Ga4P3N [P-43m, No. 215] / SevenNet-l3i5 (machine-learned potential) / Vickers hardness H_V from an empirical formula 4.778 GPa / longitudinal wave velocity of the polycrystalline aggregate 5.381 km/s / shear sound speed (polycrystalline) 2.677 km/s / Debye temperature from elastic constants 340.4 K
zinc-blende GaP [F-43m] / GFN1-xTB (tight binding) / Vickers hardness H_V from an empirical formula 5.985 GPa / longitudinal wave velocity of the polycrystalline aggregate 5.719 km/s / shear sound speed (polycrystalline) 3.268 km/s / Debye temperature from elastic constants 382.8 K [experiment: microindentation hardness 9.2 GPa (300 K), longitudinal speed of sound 6.32 km/s (298 K), transverse speed of sound 3.75 km/s, Debye temperature 445 K (cubic, 300 K)]
ordered AlSb0.75P0.25 [P-43m, No. 215] / MACE-MPA-0 (machine-learned potential) / Vickers hardness H_V from an empirical formula 4.352 GPa / longitudinal wave velocity of the polycrystalline aggregate 5.008 km/s / shear sound speed (polycrystalline) 2.736 km/s / Debye temperature from elastic constants 302.1 K
zinc-blende BP [F-43m, No. 216] / GFN1-xTB (tight binding) / Vickers hardness H_V from an empirical formula 20.38 GPa / longitudinal wave velocity of the polycrystalline aggregate 10.88 km/s / shear sound speed (polycrystalline) 6.824 km/s / Debye temperature from elastic constants 977.9 K [experiment: Vickers hardness 28 GPa (polycrystal, load 10 N, Vickers microhardness), Debye temperature 980 K (sphalerite, approximate, low-temperature form)]
cubic GaSb / DFT (PBE) / Vickers hardness H_V from an empirical formula 4.364 GPa / longitudinal wave velocity of the polycrystalline aggregate 3.985 km/s / shear sound speed (polycrystalline) 2.335 km/s / Debye temperature from elastic constants 248.1 K [experiment: hardness 450 kgf/mm² (zincblende), longitudinal speed of sound 4.26 km/s (298 K), transverse speed of sound 2.52 km/s, Debye temperature 266 K (referred to 0 K)]
ordered InSb0.25As0.75 [P-43m, No. 215] / PBEsol+D3(BJ) / Vickers hardness H_V from an empirical formula 3.518 GPa / longitudinal wave velocity of the polycrystalline aggregate 3.881 km/s / shear sound speed (polycrystalline) 2.006 km/s / Debye temperature from elastic constants 217.9 K
InSb-I / DFT (PBEsol) / Vickers hardness H_V from an empirical formula 3.221 GPa / longitudinal wave velocity of the polycrystalline aggregate 3.556 km/s / shear sound speed (polycrystalline) 1.929 km/s / Debye temperature from elastic constants 197.3 K [experiment: Knoop hardness 2.16 GPa, longitudinal speed of sound 3.8 km/s, transverse speed of sound 1.91 km/s (293 K), Debye temperature 206 K (calorimetric, limit T to 0 K)]
ordered InSb0.75P0.25 [P-43m, No. 215] / MACE-MPA-0+D3(BJ) (machine-learned potential) / Vickers hardness H_V from an empirical formula 2.627 GPa / longitudinal wave velocity of the polycrystalline aggregate 3.606 km/s / shear sound speed (polycrystalline) 1.779 km/s / Debye temperature from elastic constants 186.7 K
Sn4GeC3 [P-43m, No. 215] / DFT (PBE) / Vickers hardness H_V from an empirical formula 8.202 GPa / longitudinal wave velocity of the polycrystalline aggregate 5.102 km/s / shear sound speed (polycrystalline) 2.951 km/s / Debye temperature from elastic constants 362.8 K
ordered Sn0.875Si0.125 [P-43m, No. 215] / PET-MAD-S 1.6 (machine-learned potential) / Vickers hardness H_V from an empirical formula 3.036 GPa / longitudinal wave velocity of the polycrystalline aggregate 3.596 km/s / shear sound speed (polycrystalline) 1.938 km/s / Debye temperature from elastic constants 200.2 K
ordered Ga0.75In0.25Sb [P-43m, No. 215] / revPBE (remark: doubtful) / Vickers hardness H_V from an empirical formula 3.426 GPa / longitudinal wave velocity of the polycrystalline aggregate 3.753 km/s / shear sound speed (polycrystalline) 2.107 km/s / Debye temperature from elastic constants 217.8 K
zinc-blende SiGe [F-43m] / PET-OMat-S (machine-learned potential) / Vickers hardness H_V from an empirical formula 8.040 GPa / longitudinal wave velocity of the polycrystalline aggregate 6.136 km/s / shear sound speed (polycrystalline) 3.739 km/s / Debye temperature from elastic constants 439.1 K
cubic diamond (C) / CHGNet 0.3.0 (machine-learned potential) / Vickers hardness H_V from an empirical formula 37.09 GPa / longitudinal wave velocity of the polycrystalline aggregate 13.58 km/s / shear sound speed (polycrystalline) 8.378 km/s / Debye temperature from elastic constants 1540 K [experiment: Vickers hardness 10000 kgf/mm² (diamond), longitudinal speed of sound 18000 m/s, or 18 km/s (diamond), transverse speed of sound 12300 m/s, or 12.3 km/s (diamond), Debye temperature 1860 K (diamond, approximate value)]
gamma-Ge3N4 [Fd-3m, No. 227] / PET-MAD-S 1.6+D3(BJ) (machine-learned potential) / Vickers hardness H_V from an empirical formula 26.18 GPa / longitudinal wave velocity of the polycrystalline aggregate 8.430 km/s / shear sound speed (polycrystalline) 5.107 km/s / Debye temperature from elastic constants 785.9 K [experiment: Vickers hardness 28 GPa (load 1 N)]
alpha-Sn [Fd-3m] / DFT-LDA / Vickers hardness H_V from an empirical formula 4.185 GPa / longitudinal wave velocity of the polycrystalline aggregate 3.717 km/s / shear sound speed (polycrystalline) 2.153 km/s / Debye temperature from elastic constants 221.9 K [experiment: Debye temperature 210 K (gray); Sn (I41/amd): longitudinal speed of sound 3.32 km/s (293 K, isotropic solid), transverse speed of sound 1.61 km/s; Sn (bct, I41/amd): Vickers hardness 0.049 GPa (annealed)]
ordered Sn0.625Si0.375 [P-43m, No. 215] / r2SCAN meta-GGA / Vickers hardness H_V from an empirical formula 5.471 GPa / longitudinal wave velocity of the polycrystalline aggregate 4.663 km/s / shear sound speed (polycrystalline) 2.738 km/s / Debye temperature from elastic constants 293.8 K